compound	symmetry	system	observed	functional	remark	result
CaTiGeO5	#15	point defect Pb_{Ge}, substitution level 1/4	-	PBE0	-	theoretical largest gap near EF 4.364 eV; theoretical energy separation between the highest filled and lowest empty states 4.364 eV
In4GaAlN6	#146	-	-	HSE06	-	theoretical largest gap near EF 1.543 eV; theoretical energy separation between the highest filled and lowest empty states 1.543 eV
Na2PbMnBr6	#146	-	-	r²SCAN	-	theoretical largest gap near EF 2.965 eV; theoretical energy separation between the highest filled and lowest empty states 2.965 eV
Cd3Zn3S4Te2	#8	point defect Te_{Zn}⁰ (site 1 of 3), 36-atom supercell	-	HISS+SOC	-	theoretical largest gap near EF 1.627 eV; theoretical energy separation between the highest filled and lowest empty states 1.627 eV
NaIrS2	#164	point defect V_{Ir}⁰, 36-atom supercell	-	LDA	-	theoretical largest gap near EF 0.753 eV; theoretical energy separation between the highest filled and lowest empty states 0.000 eV
chalcopyrite CuAlS2	-	point defect Sb_{S}, substitution level 1/16	undoped CuAlS2 (chalcopyrite, I-42d): band gap 3.5 eV (298 K)	PBEsol	-	theoretical largest gap near EF 1.036 eV; theoretical energy separation between the highest filled and lowest empty states 0.000 eV
CdZn3Se4	Amm2	Br substituting for Se (next to 2 Cd and 2 Zn), 1 in 16	CdZn3Se4 (alloy, F-43m): band gap 2.46 eV (film, 15 K, photoluminescence)	HSE06	-	theoretical largest gap near EF 1.916 eV; theoretical energy separation between the highest filled and lowest empty states 0.000 eV
MgHg2ZnS4	R3m	In substituting for Zn, 1 in 4	-	PBEsol	-	theoretical largest gap near EF 0.338 eV; theoretical energy separation between the highest filled and lowest empty states 0.000 eV
Fr2PtCl6	#225	point defect I_{Cl}, substitution level 1/24	-	Hartree-Fock	-	theoretical largest gap near EF 9.236 eV; theoretical energy separation between the highest filled and lowest empty states 9.236 eV
Cu2ZnSnS4	I-42m	Hf substituting for Sn, 12.5% Hf	-	revPBE0	doubtful: the k-mesh, or the interpolation on it, may be too coarse	theoretical largest gap near EF 2.185 eV; theoretical energy separation between the highest filled and lowest empty states 2.185 eV
KCa2O6I	#146	point defect V_{Ca}⁰ (site 1 of 2), 40-atom supercell	-	DD-r2SCANH	-	theoretical largest gap near EF 3.160 eV; theoretical energy separation between the highest filled and lowest empty states 1.262 eV; total magnetic moment per cell 2 μB; maximum site-projected spin moment 0.504 μB
LaBSiO5	P31	neutral Cu interstitial, 24-atom cell	-	HISS	-	theoretical largest gap near EF 3.106 eV; theoretical energy separation between the highest filled and lowest empty states 1.788 eV; total magnetic moment per cell 1 μB
Zn7S4Te3	#160	point defect Sb_{Te} (site 1 of 3), substitution level 1/9	-	r²SCAN	-	theoretical largest gap near EF 0.374 eV; theoretical energy separation between the highest filled and lowest empty states 0.000 eV
Ge9Si	I-4	neutral Ge-on-Si antisite, 40-atom cell	-	HSE06	-	theoretical largest gap near EF 0.859 eV; theoretical energy separation between the highest filled and lowest empty states 0.859 eV
In3Al2P5	#8	point defect Al_{In}⁰ (site 2 of 3), 30-atom supercell	In3Al2P5 (alloy, P63mc): band gap 2.23 eV (nanostructure, 300 K, photoluminescence)	evGW0@PBEsol	-	theoretical largest gap near EF 2.053 eV; theoretical energy separation between the highest filled and lowest empty states 2.053 eV
α-La2W2O9	-	point defect Ta_{W} (5-fold site), substitution level 1/4	-	PBEsol	-	theoretical largest gap near EF 2.833 eV; theoretical energy separation between the highest filled and lowest empty states 0.272 eV
MgCu2SiS4	#31	point defect Nb_{Cu}, substitution level 1/8	undoped MgCu2SiS4 (orthorhombic, Pmn21): band gap 3.2 eV	HSE12s	-	theoretical largest gap near EF 1.207 eV; theoretical energy separation between the highest filled and lowest empty states 1.207 eV; total magnetic moment per cell 4 μB; maximum site-projected spin moment 2.057 μB
stannite-type Cu2ZnGeS4	-	point defect Se_{Cu}, substitution level 1/8	undoped Cu2ZnGeS4 (stannite, I-42m): band gap 2.25 eV (300 K, direct)	HSE06	doubtful: a missing or small moment may come from starting with too little spin, or none	theoretical largest gap near EF 0.886 eV; theoretical energy separation between the highest filled and lowest empty states 0.000 eV; total magnetic moment per cell 0.000 μB; maximum site-projected spin moment 0.000 μB
α-AgGaO2	-	point defect Pb_{Ag}, substitution level 1/7	undoped AgGaO2 (α, R-3m): band gap 2.4 eV	HSE06	doubtful: a hybrid seldom loses a moment, so this one has probably kept a false state from its start	theoretical largest gap near EF 2.283 eV; theoretical energy separation between the highest filled and lowest empty states 0.000 eV; total magnetic moment per cell 0.000 μB; maximum site-projected spin moment 0.000 μB
CdTiTeO6	#149	-	-	HSE06	-	theoretical largest gap near EF 3.710 eV; theoretical energy separation between the highest filled and lowest empty states 3.710 eV
MnAuO3	#11	point defect V_{O}⁰ (next to 1 Au and 2 Mn), 30-atom supercell	-	r²SCAN	not the ground state	theoretical largest gap near EF 0.234 eV; theoretical energy separation between the highest filled and lowest empty states 0.234 eV
In6P5As	#25	point defect V_{In}⁰ (site 2 of 4), 24-atom supercell	-	LAK	-	theoretical largest gap near EF 1.185 eV; theoretical energy separation between the highest filled and lowest empty states 0.000 eV
GeSi2	P63/mmc	-	-	HSE12	-	theoretical largest gap near EF 0.968 eV; theoretical energy separation between the highest filled and lowest empty states 0.968 eV
AgVF6	#148	point defect Vac_{F}⁰, 32-atom supercell	-	HSE06	doubtful	theoretical largest gap near EF 1.704 eV